[GGA-PBE] CsCl-type PdAl: density ρ = 7.61 g cm⁻³, E_compound − E_competing phases = 39 meV/atom, cohesive energy = 4.44 eV atom⁻¹, N(EF) = 0.32 per eV per atom [experiment: density = 7.812 g/cm³ (cubic, phase stable above 1128 K, X-ray)]
[r²SCAN] LaPd2Si2 (space group I4/mmm): mean atomic volume = 18.3 Å3/atom
[r²SCAN] Li2CuAg2Al (space group I4/mmm): bulk modulus B = 67 GPa
[r²SCAN] SmMnSi (space group P4/nmm): formation energy per atom = -0.65 eV atom⁻¹
[r²SCAN] CsNa11Th6F36 (space group No. 146): formation energy per atom = -3.81 eV atom⁻¹
[HSE06] K2MoCl6 (space group I4/mmm): calculated bandgap energy = 1.45 eV
[r2SCAN+U] vanadium monoxide (VO) (space group No. 156): largest site-resolved magnetic moment = 2.18 μB, Js = 0.00 T, energy of the lowest non-ferromagnetic order relative to the ferromagnetic state = -313.1 meV per magnetic atom
[r2SCAN+U] NiMnAc2O6 (space group No. 148): mean atomic volume = 12.2 Å3/atom
[GGA-PBE] RbMoF6 (space group No. 132): density ρ = 3.13 g cm⁻³, E_compound − E_competing phases = -70 meV/atom, cohesive energy = 4.44 eV atom⁻¹
[GGA-PBE] BaLu2O4 (space group No. 63): calculated bandgap energy = 2.82 eV
[r2SCAN+U+rVV10] FeF3·2H2O (space group No. 12): density ρ = 2.66 g cm⁻³, E_compound − E_competing phases = 19 meV/atom
[r²SCAN] BaSr2Sb2 (space group P-3m1): mean atomic volume = 43.0 Å3/atom
[r2SCAN+rVV10] manganese ditelluride (MnTe2) (space group No. 58): density ρ = 6.20 g cm⁻³, cohesive energy = 3.20 eV atom⁻¹, N(EF) = 0.216 per eV per atom [experiment: MnTe2 (Pa-3): density = 6.15 g/cm³ (from lattice constant)]
[r²SCAN] YbPtP (space group P-6m2): net spin moment = 0.00 μB/atom
[GGA-PBE] Cr2MnB3 (space group No. 63): largest site-resolved magnetic moment = 1.66 μB, Js = 0.41 T, magnitude of the spin polarization at the Fermi level = 11 %, energy of the lowest non-ferromagnetic order relative to the ferromagnetic state = 3 meV per magnetic atom
[r²SCAN] Sr2FeCuAs2F2 (space group No. 49): largest site-resolved magnetic moment = 3.04 μB, Js = 0.00 T, energy of the lowest non-ferromagnetic order relative to the ferromagnetic state = -315.5 meV per magnetic atom
[r2SCAN+U+rVV10] RbMnTiO4 (space group No. 12): mean atomic volume = 13.0 Å3/atom
[r2SCAN+rVV10] LiBaCl3 (space group No. 167): density ρ = 3.60 g cm⁻³, E_compound − E_competing phases = 29 meV/atom, cohesive energy = 4.20 eV atom⁻¹
[r2SCAN+U] perovskite NaCoF3: largest site-resolved magnetic moment = 2.64 μB, Js = 0.00 T, energy of the lowest non-ferromagnetic order relative to the ferromagnetic state = -29 meV per magnetic atom [experiment: ordered moment = 2.89 μB (for Co, at 4 K, by neutron diffraction, on a powder)]
[r²SCAN] Mo2Fe3As (space group No. 194): density ρ = 9.13 g cm⁻³, E_compound − E_competing phases = 100 meV/atom, cohesive energy = 4.71 eV atom⁻¹, N(EF) = 0.55 per eV per atom
[r²SCAN] HfRuAl (space group No. 62): formation energy per atom = -0.66 eV atom⁻¹
[r²SCAN] RbPbBiFe2S6 (space group No. 12): calculated bandgap energy = 0.75 eV
[PBEsol+DMFT at 600 K, paramagnetic] Cr3IrO7F (space group Amm2), double counting: following, kelvin: 600: DMFT gap in the paramagnetic phase = 0.0 eV, max. long-lived local moment mz (DMFT, PM phase) = 2.7 μB, max. local √⟨m_z²⟩ (DMFT) = 2.94 μB
[r²SCAN] Ca2NiCoN2 (space group No. 47): formation energy per atom = -0.74 eV atom⁻¹